Simulation summary

| Formula | Space group | System | Theory | Result | expt. |
|---|---|---|---|---|---|
| monoclinic Cu2HgSiSeS3 | No. 8 | - | r2SCAN shifted to the HSE06 gap | theoretical E_onset − E_g 0.05 eV; photon energy at which the direct absorption coefficient reaches 10 μm⁻¹ 2.46 eV; absorption coefficient at 589 nm from direct transitions 6.9 per μm; ideal PCE at 0.5 μm absorber thickness (direct transitions only) 31.3 % | - |
| orthorhombic Mg2Ir3Al9 | No. 63 | - | r2SCAN | Fermi-level density of states g(E_F) in the presence of SOC 0.31 per eV per atom; atomisation energy per atom including spin-orbit effects 4.52 eV/atom | - |
| CrGeTe3 | R-3 | - | r2SCAN+rVV10 | magnetization 0.25 T | net moment 0.6 μB/atom (roughly, at 2 K, by SQUID magnetometry, on a single crystal) |
| tetragonal Gd2ThMg | No. 123 | 155Gd Mössbauer spectrum | r2SCAN | Gd IS (vs. SmPd3 source) 0.13 mm/s; nuclear quadrupole coupling constant of gadolinium 0.95 mm/s; EFG V_zz (Gd) 2.15 ×10²¹ V/m²; quadrupole asymmetry parameter for gadolinium 0.02 | - |